| Compound | Space group | Case | Theory | Remark | Result | observed |
|---|---|---|---|---|---|---|
| CoCu2In2 | P3m1 | 16 GPa | HSE12s | - | theoretical band gap 0.0 eV | - |
| ordered Ba1.5Ca1.5SrTa2O9 | P-6 | - | GGA-PBEsol | - | average high-frequency dielectric constant 3.857; direction-averaged n(0) 1.964; refractive index difference n_e − n_o -0.127 | - |
| CsAg2Cl3 | Immm | - | r²SCAN | - | theoretical lowest direct band-gap energy E_dir 2.720 eV | - |
| Sc3PS2 | Immm | - | SevenNet-l3i5 (machine-learned potential) | - | incompressibility 109 GPa | - |
| Sr4NiPtCu2P4 | Imm2 | under biaxial strain of +2% in the (001) plane, other dimensions fixed | GGA-PBEsol | - | minimum optical phonon frequency ω_min at the Γ point (imaginary modes negative) 71.79 1/cm | - |
| ordered In0.6Ga0.4P0.6Sb0.4 | R3m | - | MACE-MPA-0 (machine-learned potential) | - | atomic volume 28 Å3/atom | - |
| NbCoPb | F-43m | - | WC | - | effective mass of electrons 1.37 mₑ | - |
| BaNiBiO6 | P312 | on the lattice of BaPtBiO6 | TM | - | magnetic moment per atom 0.1 μB/atom | - |
| MgZn2N2 | P-3m1 | -1% equibiaxial strain in (0001) | DFT-LDA | - | theoretical lowest direct band-gap energy E_dir 0.325 eV | - |
| Rb3NaAuICl2 | Pm | +2.25% shear strain between [100] and [010] | PBEsol+D3 | - | E_strain 0.315 meV atom⁻¹; shear stress τ 0.141 GPa | - |
| YHfSb | P4/nmm | - | GGA-PBEsol | - | room-temperature resistivity 36 μΩ cm | - |
| Hf2PtS4Se2 | P3m1 | - | PET-OMat-S+D3(BJ) (machine-learned potential) | - | enthalpy of formation -1.2 eV per atom | - |
| Ni3PtN | Pm-3m | - | r²SCAN+rVV10 | - | density of states within about 0.4 eV of the Fermi energy 1.246 states/eV per atom | - |
| A15 V3Au | Pm-3n | under biaxial strain of +2.4% in the (001) plane, other dimensions fixed | OFR2 | doubtful: the average over energy may be far from the value at the Fermi level itself, and can even change the other way | density of states within about 0.2 eV of the Fermi energy 1.756 states/eV per atom | - |
| CdPtSn2O6 | Cmmm | 1.5 GPa | GGA-PBEsol | - | density of states within about 0.2 eV of the Fermi energy 0.073 states/eV per atom | - |
| NbPt | Pmma | uniaxial strain ε = +0.8% along [001] | GGA-PBEsol | without LO-TO splitting | highest Γ-point phonon frequency 211 1/cm | - |
| CuIn | P63/mmc | under uniaxial strain of +3% in the [1-100] direction, other dimensions fixed | GGA-PBEsol | without LO-TO splitting | highest Γ-point phonon frequency 239 1/cm | - |
| CaAl2S4 | Cccm | - | PET-OMAD-S (machine-learned potential) | - | G_Hill 24.33 GPa; Young's modulus (Voigt–Reuss–Hill average) 60.74 GPa; Γ-point frequency of the computational cell's topmost phonon branch 508.1 1/cm; ν (Hill average) 0.248; longitudinal sound velocity v_l (polycrystalline) 5.408 km/s; transverse sound velocity v_t of the polycrystalline aggregate 3.131 km/s | - |
| ordered MgSi0.75Ge0.25N2 | P1 | - | r²SCAN | - | atomic volume 11 Å3/atom | - |
| Sr2AsBr | R-3m | - | PBE0 | - | theoretical band gap 2.7 eV | - |
| Mg2Hf3GeO10 | Cm | - | HSE | doubtful: it includes the strain energy of another functional's geometry | mixing enthalpy with respect to Cmcm MgGe2O5 and Cmcm MgHf2O5 27.85 meV atom⁻¹ | - |
| AlB2P2As | I-4m2 | +1.5% equibiaxial strain in (100) | r²SCAN | - | atomic volume 15 Å3/atom | - |
| La2Pt | I4/mcm | on the lattice of La2Ni | HSE | - | density of states within about 0.2 eV of the Fermi energy 0.862 states/eV per atom | - |
| GaN | - | -1% equibiaxial strain in (10-10) | GFN1-xTB (tight binding) | - | atomic volume 13 Å3/atom | unstrained GaN (P63mc): volume = 11.52 Å³/atom (diffraction) |